| formula | space group | system | method | remark | result | expt. |
|---|---|---|---|---|---|---|
| GeTiO3 | - | two-dimensional structure | HSE06 | - | E_vac − E_CBM 3.54 eV | - |
| Bi5SbTe9 | - | two-dimensional structure | r2SCAN | - | length of lattice vector a 4.382 Å; cell length b 22.81 Å; mean nearest-neighbour (NN) spacing 3.080 Å; z_max − z_min of the atomic positions 7.548 Å; average distance from Te to its 3 nearest neighbors 3.117 Å | - |
| Tc3Ni | Pm-3m | - | PBEsol | - | ΔE_mix vs. Fm-3m Tc and Fm-3m Ni -59.44 meV per atom; Poisson's ratio (Voigt–Reuss–Hill average) 0.298; longitudinal acoustic velocity (polycrystalline average) 6.718 km/s; aggregate shear-wave velocity VS 3.607 km/s; elastic Debye temperature θD 509.5 K | - |
| InSbTe3 | - | two-dimensional structure | PBE | doubtful | ionisation energy 5.15 eV | - |
| ordered Al0.5Ga0.5Sb | P-4m2 | - | PBE+D3(BJ) | - | K0 53 GPa | - |
| Mo3CrN4 | P-6m2 | (11-20) slab, 7.0 Å thin film | LDA | doubtful | workfunction 4.70 eV | - |
| Mn3Sn | P63/mmc | (0001) surface, 8.6 Å film | LDA | doubtful: it includes the strain energy of another functional's geometry | γ_surf 2.35 J m⁻² | - |
| rock-salt MgO | - | (110) slab, 10.4 Å thin film | PBEsol | - | E_vac − E_CBM 2.58 eV | MgO (Fm-3m): electron affinity 1.2 eV |
| W4S7Se | P3m1 | neutral S-on-Se antisite, 48-atom cell, from the pure elements | r2SCAN+D3(BJ) | doubtful: it includes the strain energy of another functional's geometry | E_form -0.70 eV | - |
| ordered GaTe0.5Se0.5 | R3m | - | PBE+D3(BJ) | - | theoretical lowest direct bandgap 0.280 eV | GaTe0.5Se0.5 (alloy, monoclinic, C2/m): band gap 1.8 eV (nanostructure, photoluminescence) |
| WAsBr | P63mc | two-dimensional structure, thickness 1 layer | optB88-vdW | - | theoretical lowest direct bandgap 0.867 eV | - |
| PbSnO2 | Pmm2 | sheet, 1 layer | LDA | doubtful | ionisation energy 4.84 eV | - |